1. Ge₃MoN₃ (space group P1̄): r²SCAN mean atomic volume 14 Å3/atom
2. NaSbSr (space group Pnma): r2SCAN+rVV10 mean atomic volume 32 Å3/atom
3. Bi₂Cu₄Se₂Te₃ (space group R3̄m): HSEsol mean atomic volume 24 Å3/atom
4. chalcopyrite magnesium silicon arsenide: r2SCAN+rVV10 mean atomic volume 23 Å3/atom
5. AlIn₅Nb (space group P2/m): r²SCAN mean atomic volume 23 Å3/atom
6. GeHfO₆Zn₂ (space group Pna2₁): r²SCAN mean atomic volume 11 Å3/atom
7. Pt₅Ti₃ (space group Ibam): r²SCAN mean atomic volume 15 Å3/atom [measured: volume 15.21 Å³/atom (diffraction)]
8. CTeTi₃ (space group C2/m): r2SCAN+rVV10 mean atomic volume 15 Å3/atom
9. Ag₂Hg₅Te₈Tl₄ (space group P1̄): r2SCAN+rVV10 mean atomic volume 31 Å3/atom
10. MnRe₂V (space group Fm3̄m): r²SCAN mean atomic volume 14 Å3/atom
11. CoFeSi (space group F4̄3m): r²SCAN mean atomic volume 13 Å3/atom
12. BiCaCl₂O₄P (space group P1̄): r²SCAN mean atomic volume 19 Å3/atom